{"formula": "FeV2O4", "sg": "Fd-3m", "xc": "revTPSS", "V/N [A^3/atom]": 10.6, "experiment": "volume = 10.79 Å³/atom (diffraction)"}